## Ti$_2$SnN (space group R-3m)
RPA@r2SCAN results
formation energy: -1.05 eV per atom

## Ba2SrNa (space group P4mm)
PBEsol results
volume: 52.4 Å³ per atom

## Au3In (space group Pmmn), -0.75% biaxial strain in the (001) plane
PBEsol results
volume: 17.8 Å³ per atom
experiment: unstrained Au3In (Pmmn): volume 17.98 Å³/atom (diffraction)

## Sr$_2$Ga$_3$Al$_4$Si (space group P-4m2)
r2SCAN+rVV10 results
density of states within about 0.2 eV of the Fermi level: 0.203 states/eV per atom

## Y$_3$ZnCd$_2$In$_6$ (space group C2/m)
HSEsol+SOC results
calculated band gap: 0.00 eV

## CdLu$_2$SiO$_6$ (space group R-3)
r2SCAN results
remark: without LO-TO splitting
highest zone-center phonon frequency: 741 cm⁻¹

## CuPtF$_6$ (space group R-3), +1% uniaxial strain along [0001]
SevenNet-0 (machine-learned potential) results
lowest optical phonon at the zone centre (negative if imaginary): 95.20 cm⁻¹

## KNiF$_2$Cl$_2$ (space group P4/mmm), on the lattice of KTiF2Cl2
r2SCAN results
remark: without LO-TO splitting
highest zone-center phonon frequency: 370 cm⁻¹